Calculated properties

When triclinic CeP$_{5}$O$_{14}$ is calculated with r²SCAN+U, the volume per atom is 13.7 Å^3/atom. Experimentally, it has a volume of 13.53 Å³/atom (diffraction).
We ran r2SCAN on CuLaCa$_{2}$Sr in P4/mmm, tetragonal and found that its volume per atom is 38.7 Å^3/atom.
When Au7Al in Fm-3m is calculated with r2SCAN, the volume per atom is 17.2 Å^3/atom.
We ran r2SCAN on Al$_{9}$Ir$_{3}$Sr$_{2}$ in C2/c, monoclinic and found that its volume per atom is 17.6 Å^3/atom.
We ran r²SCAN+rVV10 on Ta$_{3}$Br$_{7}$ in Cmce, orthorhombic and found that its volume per atom is 27.1 Å^3/atom. In the lab, Ta3Br7 (Cmce) shows a volume of 26.80 Å³/atom (diffraction).
We ran r²SCAN+rVV10 on Tl2SmP2S7 in C2/c and found that its volume per atom is 24.9 Å^3/atom.
We ran r2SCAN on CdHF$_{13}$As$_{2}$ in P2$_{1}$/c, monoclinic and found that its volume per atom is 13.2 Å^3/atom. As measured, it has a volume of 13.16 Å³/atom (200 K, diffraction).
When GaAu$_{3}$Y$_{4}$ in Pmm2, orthorhombic is calculated with r2SCAN, the volume per atom is 23.8 Å^3/atom.
We ran r2SCAN on La$_{3}$Ge$_{2}$Cl in Immm, orthorhombic and found that its volume per atom is 29.7 Å^3/atom.
We ran r2SCAN on Sc$_{3}$Na$_{2}$Cl$_{8}$ in Cm, monoclinic and found that its volume per atom is 24.2 Å^3/atom.
We ran r2SCAN on NiNbB in C2/m, monoclinic and found that its volume per atom is 11.0 Å^3/atom. Experiment gives NiNbB (Cmcm) a volume of 11.41 Å³/atom (diffraction).
We ran r²SCAN+rVV10 on C$_{6}$H$_{12}$O$_{4}$ in P2/c, monoclinic and found that its volume per atom is 7.8 Å^3/atom. In the lab, it shows a volume of 8.41 Å³/atom (208 K, diffraction).